Calculated properties

cubic ordered Ta₀.₅Nb₀.₅W₀.₅Mo₀.₅ (F-43m, cubic) / rev-vdW-DF2 / density of states within about 0.4 eV of the Fermi energy 0.731 states/eV per atom
triclinic V₉O₁₇ (P-1, triclinic), (001) biaxial strain, ε = -0.75% / r2SCAN-L (remark: doubtful: the cells may differ in a second way, such as a distortion that only some of them made, so their differences needn't come from the stated change) / density of states within about 0.4 eV of the Fermi energy 0.461 states/eV per atom / largest atomic spin magnetic moment 1.383 μ_B
NaCl-type NaH / PBEsol+D3(BJ) / atomic volume 13 Å³ per atom; vs experiment: volume 14.53 Å³/atom (diffraction)
rhombohedral Zr₆CSn (R-3, rhombohedral) / LDA / atomic volume 20 Å³ per atom
orthorhombic RhCu₆ (Fmmm, orthorhombic) / r2SCAN / density of states within about 0.2 eV of the Fermi energy 0.502 states/eV per atom
Mn2Au4Pd3 (C2/m) / PET-OMat-S (machine-learned potential) (remark: not the ground state) / lowest ω_opt(Γ) (< 0 if imaginary) 55.16 cm⁻¹
tetragonal PdCo₄ (I4/m, tetragonal) / r2SCAN / total magnetic moment per atom 1.5 μ_B/atom
orthorhombic TiBi₂Sb (Cmc2₁, orthorhombic), fixed HfBi₂Sb cell / BEEF-vdW / calculated E_gap 0.0 eV
cubic Ag₂MnI₆ (Fm-3m, cubic) / optB86b-vdW / total magnetic moment per atom 0.4 μ_B/atom
fluorite-type SiO₂ (Fm-3m, cubic) / SevenNet-l3i5+D3(BJ) (machine-learned potential) / atomic volume 8 Å³ per atom; vs experiment: SiO2 (P3221): volume 12.56 Å³/atom (diffraction)
orthorhombic PbZrO₃, (001) biaxial strain, ε = +2% / PBEsol / directional harmonic mean hole mass ⟨1/mh*⟩⁻¹ 0.661 m_0 / ΔE vs. the undeformed cell 7.991 meV per atom / average in-plane stress (σxx + σyy)/2 (tensile > 0) 4.251 GPa
LiCrTe2 (P-3m1), spins up-up-down / HSE06 / total magnetic moment per atom 0.2 μ_B/atom
Mo2W2S7Te (P3m1), -0.8% uniaxial strain along [11-20] / rev-vdW-DF2 (remark: doubtful: two programs disagree under rev-vdW-DF2) / electron effective mass 0.71 m_0
Cd2Pb2SeTe3 (Fmm2) / SOGGA11-X / calculated E_gap 2.5 eV
tetragonal Ba₅Bi₂OS (P4/mmm, tetragonal) / SevenNet-0+D3(BJ) (machine-learned potential) / incompressibility 32 GPa
trigonal CrVZrN₃ (P3m1, trigonal), (0001) biaxial strain, ε = +1.5% / LDA / atomic volume 9 Å³ per atom
monoclinic Mg₂Cd₃ZnS₆ (P2/m, monoclinic) / PBEsol / formation enthalpy -0.8 eV per atom
monoclinic Cs₂TiF₂I₄ (C2/m, monoclinic) / LDA / directional harmonic mean hole mass ⟨1/mh*⟩⁻¹ 0.777 m_0
Ti2IrGa3 (R-3m) / PET-OMat-S (machine-learned potential) / incompressibility 148 GPa
triclinic YScTl₂Se₄ (P-1, triclinic), ordered, space group P-1 / PET-MAD-S 1.6 (machine-learned potential) / polycrystalline shear wave velocity 2.030 km s⁻¹ / elastic Debye temperature θD 221.4 K
tetragonal Ba₅Sb₂OTe (P4/mmm, tetragonal) / HSE06 / calculated E_gap 1.1 eV
tetragonal Sr₃HfTiO₇ (I4mm, tetragonal) / PBE0 / calculated Eg (direct) 4.328 eV
Ge3Si3C2 (Pm), +1.5% biaxial strain in the (001) plane, other dimensions held / r2SCAN / density of states within about 0.2 eV of the Fermi energy 0.120 states/eV per atom / ΔE vs. the undeformed cell 5.888 meV per atom / average in-plane stress (σxx + σyy)/2 (tensile > 0) 3.873 GPa
NbSb (P213) / r2SCAN / density of states within about 0.2 eV of the Fermi energy 0.751 states/eV per atom / GH 75.71 GPa / E_VRH 193.1 GPa / elastic stiffness constant C11 251.0 GPa / elastic stiffness constant C12 89.21 GPa / elastic stiffness constant C44 72.43 GPa